Calculated properties

Calculations on ScNbCoSi<sub>2</sub> (C2/m) with PET-OMat-S (machine-learned potential) yield an average volume per atom of 15.0 Å3/atom. Calculations on V<sub>4</sub>MnMo<sub>3</sub> (P4/mmm) (P4/mmm order with 33% unlike pairs) with PBEsol yield an average volume per atom of 13.4 Å3/atom. With MACE-MPA-0 (machine-learned potential), we obtain for IrRh<sub>2</sub>Co<sub>2</sub>Cu<sub>3</sub> (Fmmm) an average volume per atom of 12.8 Å3/atom. Calculations on Hf3C2N (P-3m1) with HSE06 yield an average volume per atom of 12.2 Å3/atom. In experiments on unstrained TaS2 (P63/mmc), the volume is 19.18 Å³/atom (diffraction). Calculations on 2H-tantalum(IV) sulfide (+1% biaxial strain in the (0001) plane) with r²SCAN+D3(BJ) yield an average volume per atom of 19.6 Å3/atom. With PBEsol, we obtain for ordered TiMo0.5W0.5Ag3Al3 (Fmmm) (+1.2% uniaxial deformation along [010]) an average volume per atom of 16.0 Å3/atom. With PBEsol, we obtain for WAg (Pm-3m) (at 3 GPa) an average volume per atom of 15.8 Å3/atom. Calculations on C14H12N2S4 (P-1) (at 2 GPa) with r²SCAN+D3(BJ) yield an average volume per atom of 9.9 Å3/atom. With PBEsol, we obtain for Mn<sub>3</sub>FeB<sub>3</sub>C (Pm) an average volume per atom of 7.8 Å3/atom. Calculations on Sn6SSeTe4 (P-3m1, No. 164) with MACE-MPA-0 (machine-learned potential) yield an average volume per atom of 30.5 Å3/atom. With r²SCAN, we obtain for Ti3Nb3Ge4 (Amm2) (+2% biaxial strain in the (001) plane) an average volume per atom of 16.7 Å3/atom. With PET-OMat-S+D3(BJ) (machine-learned potential), we obtain for Zr2SnSe6 (P-31m) an average volume per atom of 25.0 Å3/atom. With r²SCAN, we obtain for CaMg2CrSe4 (Fmmm) (remark: not the ground state) an average volume per atom of 21.7 Å3/atom. Calculations on BeCd<sub>4</sub>S<sub>5</sub> (I-4) with PET-MAD-S 1.6+D3(BJ) (machine-learned potential) yield an average volume per atom of 22.2 Å3/atom. Calculations on Sr<sub>2</sub>LuAsO<sub>6</sub> (C2/m) with PBEsol yield an average volume per atom of 12.6 Å3/atom. In the lab, SnO2 (P42/mnm) shows a volume of 11.92 Å³/atom (diffraction). With optB88-vdW, we obtain for anatase-type stannic oxide (I4<sub>1</sub>/amd) an average volume per atom of 14.5 Å3/atom. With PET-MAD-S 1.6 (machine-learned potential), we obtain for FeGa<sub>2</sub> (Fddd) an average volume per atom of 12.7 Å3/atom. In experiments on Pt (Fm-3m), the volume is 15.08 Å³/atom (diffraction). Calculations on platinum (Pt) (R-3m) with PET-OMat-S (machine-learned potential) yield an average volume per atom of 15.7 Å3/atom. Calculations on LaSiBi2 (P4/mmm) with PBEsol yield an average volume per atom of 26.6 Å3/atom. With r²SCAN, we obtain for InAl<sub>5</sub>B<sub>2</sub>N<sub>8</sub> (P3m1) an average volume per atom of 9.9 Å3/atom. Calculations on CS2 (P42/mnm) (+2.25% biaxial strain in the (001) plane) with PET-OMAD-S+D3(BJ) (machine-learned potential) (remark: doubtful: it relaxed to a cell whose proportions differ from the given one's by over 8%) yield an average volume per atom of 24.4 Å3/atom. With r²SCAN, we obtain for magnesium fluorotitanate (MgTiF<sub>6</sub>) (P-31c) an average volume per atom of 12.0 Å3/atom. Calculations on NbMoSe<sub>4</sub> (Cmm2) with rev-vdW-DF2 yield an average volume per atom of 21.1 Å3/atom. Calculations on Pd12AuIn3 (P4/mmm) with PET-OMat-S (machine-learned potential) yield an average volume per atom of 16.3 Å3/atom. Calculations on Rh4GaGe3 (R3) with SevenNet-l3i5 (machine-learned potential) yield an average volume per atom of 14.7 Å3/atom. With PBEsol, we obtain for CsUO<sub>3</sub>Br (P2<sub>1</sub>/m) an average volume per atom of 23.6 Å3/atom. With PET-OMat-S (machine-learned potential), we obtain for Pt5PbP (P4/mmm) (+1.2% biaxial strain in the (110) plane) an average volume per atom of 17.1 Å3/atom. With PET-OMAD-S (machine-learned potential), we obtain for Hf2W7 (P-3m1) an average volume per atom of 16.5 Å3/atom. Calculations on SrIn<sub>2</sub>As<sub>2</sub> (R-3m) with LDA yield an average volume per atom of 27.3 Å3/atom. Measurements on unstrained In6S7 (P21/m) find a volume of 22.86 Å³/atom (diffraction). Calculations on In6S7 (P21/m) (-0.8% uniaxial strain along [010]) with PBEsol yield an average volume per atom of 22.5 Å3/atom. With r²SCAN+rVV10, we obtain for ZrPt2S6 (C2/m) an average volume per atom of 20.2 Å3/atom. Calculations on Pt<sub>7</sub>Co (Fm-3m) with r²SCAN yield an average volume per atom of 15.0 Å3/atom.